1. cubic Mg2Sn: DFT (PBEsol) unit cell dimension a 6.746 Å; vs measured: a = 6.765 Å (300 K)
2. M-type hexaferrite PbFe12O19: r2SCAN+D4 volume per atom 10.7 Å³/atom; vs measured: volume = 10.44 Å³/atom (diffraction)
3. Yb2CdS4 (space group Fd-3m): BLYP ΔHf -1.43 eV atom⁻¹
4. orthorhombic cobalt phosphide CoP (space group Pnma, #62): HSE06+D3 bulk modulus B 229 GPa